DFT results

## Ac2Mn2As2O3 in I4/mmm
r²SCAN results
μ_0M_s: 0.56 T
spin polarization at the Fermi level: 90 %

## La2Y3Rh2 in C2/m
r²SCAN results
μ_0M_s: 0.019 T
spin polarization at the Fermi level: 4 %

## Mn2VGa in P4/mmm
r²SCAN results
μ_0M_s: 0.84 T
spin polarization at the Fermi level: 66 %
measured: Mn2VGa (Fm-3m): saturation moment per atom 0.47 μB (polycrystal, 5 K, magnetometry)

## trigonal KMnInF₆ in #163
r2SCAN+U results
μ_0M_s: 0.38 T

## hexagonal Hf₃CoRhCuAl₃ in #174
r²SCAN results
μ_0M_s: 0.036 T
spin polarization at the Fermi level: 8 %

## tetragonal CoFeAlO₄ in #91
r2SCAN+U results
μ_0M_s: 0.33 T
measured: CoFeAlO4 (spinel, Fd-3m): saturation moment per atom 0.133 μB (0 K)

## trigonal AgMgRuF₆ in #163
r²SCAN results
μ_0M_s: 0.092 T

## monoclinic Ti₃Fe₂Pd₂As₄ in #6
r²SCAN results
μ_0M_s: 0.27 T
spin polarization at the Fermi level: -48 %

## orthorhombic CsPa₂S₅ in #71
r2SCAN+rVV10 results
μ_0M_s: 0.056 T
spin polarization at the Fermi level: 100 %

## CoNiAl2 in P4/mmm
r²SCAN results
μ_0M_s: 0.18 T
spin polarization at the Fermi level: 23 %

## tetragonal ZrTi₄Fe₅ in #123
r²SCAN results
μ_0M_s: 0.26 T
spin polarization at the Fermi level: -20 %

## tetragonal Fr₃PoF₈ in #121
r²SCAN results
μ_0M_s: 0.045 T
spin polarization at the Fermi level: 28 %

## monoclinic Ba₈Au₂In in #12
r²SCAN results
μ_0M_s: 0.00 T
spin polarization at the Fermi level: -1 %

## monoclinic Ag₃NiF₆ in #14
r2SCAN+U results
μ_0M_s: 0.087 T

## orthorhombic PbYb₂S₄ in #62
r2SCAN+rVV10 results
μ_0M_s: 0.056 T
spin polarization at the Fermi level: -98 %

## monoclinic Na₃NpV₂S₆ in #12
r²SCAN results
μ_0M_s: 0.39 T

## triclinic Fe₃Cr₂V(PO₄)₆ in #1
r2SCAN+U results
μ_0M_s: 0.083 T

## cubic NaCaFeAmO₆ in #216
r2SCAN+U results
μ_0M_s: 0.73 T

## rhombohedral Hf₃NbFe₈ in #160
r²SCAN results
μ_0M_s: 1.01 T
spin polarization at the Fermi level: 0.0 %

## K2AgPa2Se6 in C2/c
r2SCAN+rVV10 results
μ_0M_s: 0.033 T
spin polarization at the Fermi level: 100 %

## monoclinic Tl₂UCl₆ in #14
r2SCAN+U results
μ_0M_s: 0.078 T

## monoclinic Tl₃CeY₂S₆ in #12
r2SCAN+rVV10 results
μ_0M_s: 0.037 T

## monoclinic CeHg₂In₃Cl₆ in #12
r2SCAN+U results
μ_0M_s: 0.029 T

## tetragonal Ba₂Cu₃O₄Br₂ in #139
r²SCAN results
μ_0M_s: 0.049 T
spin polarization at the Fermi level: 50 %